First-principles data

1. ordered Zr0.5Ti0.5N [P-6m2]: PBEsol atomic volume 10.6 Å³/atom
2. Cu2InAlTe4 [I-4]: BLYP+D3 computed Eg (direct) 0.522 eV
3. double perovskite Ba2ZnMoO6, -2.25% biaxial strain in the (001) plane, other dimensions held: PBEsol (remark: doubtful) orientationally averaged effective hole mass (harmonic average) 0.737 m_0
4. W3TaGeSi7 [Imm2]: r2SCAN mean density of states in a window of roughly ±0.4 eV centred on EF 0.226 states/eV per atom
5. Ba4Ta2O9 [P63/m], -2.4% biaxial strain in the (0001) plane: r2SCAN atomic volume 17.3 Å³/atom; vs lab value: unstrained Ba4Ta2O9 (P63/m): volume = 17.83 Å³/atom (diffraction)
6. Ba2TiSnO6 [P4/mmm], -0.5% biaxial strain in the (001) plane: HSE06 computed Eg (direct) 3.453 eV
7. Li2ZnO2 [P-3m1]: PBEsol formation enthalpy -1.70 eV atom⁻¹
8. Cu: r2SCAN bulk modulus B0 164 GPa; vs lab value: bulk modulus = 139 GPa (single crystal, from elastic constants)
9. CSi3O8 [P3m1]: SevenNet-l3i5 (machine-learned potential) atomic volume 15.3 Å³/atom
10. wurtzite Si0.5Ge0.5, +1.2% biaxial strain in the (0001) plane: vdW-DF-cx atomic volume 22.2 Å³/atom
11. zinc-blende InN, -4.5% biaxial strain in the (001) plane: LDA atomic volume 14.7 Å³/atom; vs lab value: unstrained InN (P63mc): volume = 15.39 Å³/atom (diffraction)
12. K2LiFeP2 [Ibam]: PBE computed k-mesh bandgap (can be wider than the actual bandgap, values under 0.1 eV given as 0) 0.40 eV
13. MoOS [P4/nmm]: WC (remark: without LO-TO splitting) highest-frequency Γ mode without LO–TO splitting 714 1/cm
14. ScLuO3 [R-3c]: PBE (remark: without LO-TO splitting) highest-frequency Γ mode without LO–TO splitting 593 1/cm
15. TlSbGe2N4 [I-4]: MACE-MPA-0 (machine-learned potential) lowest optical phonon frequency at Γ (imaginary shown as negative) -56.31 1/cm
16. NaAsF6 [R-3]: PBE (remark: doubtful) orientationally averaged effective hole mass (harmonic average) 5.449 m_0
17. Hf3Zr3CN5 [Cm]: PET-MAD-S 1.6 (machine-learned potential) (remark: without LO-TO splitting) highest-frequency Γ mode without LO–TO splitting 667 1/cm
18. W4S3Se5 [P3m1], P3m1 order with 30% unlike pairs: HSE06@PBE computed electronic band gap 1.14 eV
19. B11 TiCu, at 4 GPa: PBE atomic volume 14.1 Å³/atom; vs lab value: TiCu (P4/nmm) at ambient pressure: volume = 14.22 Å³/atom (diffraction)
20. HgZnTe2 [P3m1]: MACE-MPA-0+D3(BJ) (machine-learned potential) atomic volume 31.8 Å³/atom
21. ordered Mg0.5Cd0.5CuO2 [P4mm], at 2.5 GPa: r2SCAN+rVV10 atomic volume 11.9 Å³/atom
22. wurtzite GaP: GFN1-xTB (tight binding) bulk modulus B0 69 GPa; vs lab value: GaP (F-43m): bulk modulus = 88.7 GPa
23. LaLuO3 [P3m1]: GW (G0W0 from PBE) (remark: doubtful) computed Eg (direct) 5.461 eV; vs lab value: LaLuO3 (perovskite, Pnma): optical gap = 5.6 eV
24. CaLiAs [P-62m]: MS2 computed electronic band gap 1.63 eV